First-principles data

| crystal | symmetry | system | theory | remark | net spin moment [μB/atom] | observed |
|---|---|---|---|---|---|---|
| CdMnSeTe | R3m | -1% uniaxial strain along [0001] | DFT (PBEsol) | not the ground state | 1.25 | - |
| FeCo3 | Pmm2 | +1% biaxial strain in the (001) plane, other dimensions held | DFT (PBEsol) | - | 1.78 | - |
| Sr2CrO4 | Fmmm | - | WC | not the ground state | 0.00 | - |
| Sr2Co3O5 | C2/m | - | PBE+U | - | 0.00 | - |
| Fe2Co3Ni3 | P-4m2 | - | revPBE | - | 1.49 | - |
| Sr3CdIrO6 | R-3c | +1.6% biaxial strain in the (0001) plane, other dimensions held | DFT-LDA | - | 0.08 | - |
| vanadium disulfide (VS2) | - | 2D slab, on the lattice of WS2 | WC | - | 0.28 | - |
| Fe9PtPd2 | P4/mmm | -0.5% biaxial strain in the (001) plane | DFT (PBEsol) | - | 2.09 | - |
| KEuHfWO6 | F-43m | at 3 GPa | DFT (PBEsol) | - | 0.69 | - |
| lead iron tantalate (Pb2FeTaO6) | P4/mmm | - | WC | not the ground state | 0.41 | - |
| Gd3Pt5Pd2As4 | C2/m | - | PBE+U | - | 0.00 | - |
| Fe3Co4PtPd4 | Pmm2 | - | DFT (r2SCAN) | - | 1.53 | - |
| Mn2Fe3Ni7 | Fmmm | -0.5% biaxial strain in the (001) plane | DFT-LDA | - | 1.37 | - |
| FeCl2 | C2/m | - | optB86b-vdW | not the ground state | 0.00 | FeCl2 (R-3m): saturation moment per atom = 1.467 μB (single crystal, in a saturating field, 4.2 K, saturation magnetisation above the metamagnetic transition) |
| YMn6NiO12 | C2/m | - | PBE+U | - | 1.25 | - |
| ZrCrNbN3 | Imm2 | at 16 GPa | DFT (PBE) | - | 0.36 | - |